Computed values

| crystal | symmetry | theory | remark | energy of formation [eV/atom] | expt. |
|---|---|---|---|---|---|
| Mg₂STe | I-42d | HSE06 | doubtful: it includes the strain energy of another functional's geometry | -1.3 | - |
| calcium copper oxide (CaCu₂O₂) | I4₁/amd | r2SCAN | - | -1.6 | - |
| intermetallic Pd₃In | P6₃/mmc | r2SCAN | - | -0.5 | Pd3In (I4/mmm): formation enthalpy = -212.6 kJ/mol (powder, 320 K, liquid-tin solution calorimetry) |
| intermetallic Au₄Ag | I4/m | PET-MAD-S 1.6 (machine-learned potential) | - | 0.0 | - |
| Cs₂ZnSnTe₂Se₂ | C2 | PET-OMat-S (machine-learned potential) | - | -0.7 | - |
| Cs₃Bi₃S₃Te₂Se | Cm | r2SCAN+rVV10 | doubtful: it includes the strain energy of another functional's geometry | -0.9 | - |
| NiTeO₄ | Imma | r2SCAN | not the ground state | -1.0 | - |
| intermetallic Hf₃Rh₂NiGa₃ | P-62m | r2SCAN | - | -0.8 | - |
| intermetallic Sc₄Pt₂AuAg | R-3m | r2SCAN+SOC | doubtful: it includes the strain energy of another functional's geometry | -1.0 | - |
| CoNi4Al5 | C2/m | PET-OMat-S (machine-learned potential) | - | -0.6 | - |
| HfP₂O₆F₂ | P-3m1 | r2SCAN+D3(BJ)-ATM | - | -3.0 | - |
| sodium ruthenium oxide (NaRuO₃) | C2/m | N12 | - | -1.1 | - |
| NbW₂S₃Te₃ | Cm | rev-vdW-DF2 | doubtful: it includes the strain energy of another functional's geometry | -0.6 | - |
| PtPd3Au2 | P4/mmm | r2SCAN+SOC | - | -0.1 | - |
| intermetallic HfPd₅Cu₂ | I4/mmm | r2SCAN | - | -0.5 | - |
| intermetallic BaSr₃Cu₂ | C2/m | PET-OMat-S (machine-learned potential) | - | -0.1 | - |
| Fr3Cu2AgSb2 | C2/m | PET-MAD-S 1.6 (machine-learned potential) | - | -0.3 | - |
| tantalum arsenide (TaAs) | Cmcm | r2SCAN | - | -0.5 | - |
| intermetallic BaSrPt₂Pb₆ | Amm2 | r2SCAN | - | -0.5 | - |
| intermetallic IrPt₈ | I4/mmm | LDA | doubtful: it includes the strain energy of another functional's geometry | 0.1 | - |
| Al₂S₂Se | C2/m | r2SCAN+D3(BJ) | - | -1.2 | - |
| intermetallic AgCu | P4/mmm | HSE06 | doubtful: it includes the strain energy of another functional's geometry | 0.0 | - |
| gallium sulfide (GaS₂) | P-1 | rSCAN | doubtful: it includes the strain energy of another functional's geometry | -0.6 | - |
| Zn3STe2 | Cc | HSE06 | - | -0.7 | - |
| intermetallic Hf₃Pb | P6₃/mmc | SevenNet-0 (machine-learned potential) | - | 0.0 | - |
| yttrium ruthenium indium germanide (Y₃RuIn₃Ge₂) | P-62m | r2SCAN | - | -0.7 | - |
| intermetallic Pd₂₀AgAu₃ | I4/mmm | r2SCAN | - | 0.0 | - |
| Sc3Ga | Pm-3m | HSE06 | doubtful: it includes the strain energy of another functional's geometry | -0.3 | - |
| Ti2CrCo | Fm-3m | MACE-MPA-0 (machine-learned potential) | - | -0.2 | - |
| intermetallic Re₂WNi₁₂ | I4/m | optB86b-vdW | doubtful: it includes the strain energy of another functional's geometry | -0.1 | - |
| ilmenite-type CdSnO₃ | - | SevenNet-0 (machine-learned potential) | - | -1.5 | - |
| vanadium molybdenum antimonide (V₃Mo₃Sb₂) | R32 | r2SCAN+SOC | doubtful: it includes the strain energy of another functional's geometry | -0.2 | - |